Calculated properties

An isolated sheet of AlVTe4 (No. 10) (2 layers) was studied in PBE+D3(BJ), where its cleavage energy Ecl equals 0.58 J/m2.
Within LDA, Sc2InN3 (No. 164) is found to have a calculated band gap of 0.92 eV.
A (110)-oriented surface of MgLiSn (No. 216) (4.5 Å film) was studied in PBE (remark: doubtful: it includes the strain energy of another functional's geometry), where its surface energy γ equals 0.48 J/m2.
An As atom occupying a S lattice site (As_S) in a sheet of MoSSe (25% As) was studied in HSE06 (remark: doubtful), where its EA equals 5.42 eV.
orthorhombic tridymite (SiO2) (No. 20) was studied in HSE06@PBE, where its calculated minimum direct band gap equals 7.388 eV. Experiment gives SiO2 (P42/mnm) an optical gap of 8.75 eV (single crystal, 290 K, optical absorption threshold).
KNaIn2Te4 (No. 97) was studied in HSE06@PBE, where its calculated band gap equals 1.56 eV.
Within PBEsol, a (110)-oriented surface of rocksalt TiN (No. 225) (4.5 Å film) is found to have a total DOS at the Fermi energy of 0.559 states/eV per atom.
Within r2SCAN, In2Al2P3As (No. 38) is found to have an average electron effective mass of 0.32 mₑ.
A (11-20)-oriented surface of Zr2NC (No. 166) (8.2 Å film) was studied in PBEsol, where its work function equals 3.13 eV.
Within SCC-DFTB (tight binding), a (001)-oriented surface of 3C-Ag (12.4 Å film) is found to have a mean density of states in a window of roughly ±0.2 eV centred on EF of 0.337 states/eV per atom.
Within LDA, a neutral Zn-on-Li antisite (site 2 of 2) in Li6ZnO4 (P42/nmc) (44-atom cell) (remark: doubtful: the moment doesn't fit the electron count, so bands are partly filled on this k-mesh) is found to have a total spin moment ms of the cell of 0.890 μ_B and a max. atomic spin moment ms of 0.201 μ_B.
Within revTPSS, a (100)-oriented surface of TiO2-II (9.1 Å film) is found to have an ionization potential (IP) of 7.79 eV. As measured, TiO2 (phase not stated) has an ionisation energy of 7.3 eV.
Within r²SCAN+rVV10, an isolated sheet of SnHfO3 (No. 148) (1 layer) is found to have a cleavage energy Ecl of 0.24 J/m2.
Cu substituting for Pd in PtPdSi (I-4m2) (1 in 8) was studied in SevenNet-0 (machine-learned potential), where its ΔE_sub equals 0.76 eV.
Within r2SCAN, a (10-10)-oriented surface of LaPd2Zn (No. 194) (3.8 Å film) (remark: doubtful: it includes the strain energy of another functional's geometry) is found to have a surface energy γ of 1.44 J/m2.
Within MACE-MPA-0 (machine-learned potential), TaNbSi (No. 156) (remark: without LO-TO splitting) is found to have an ω_max(Γ) of 304 cm^-1.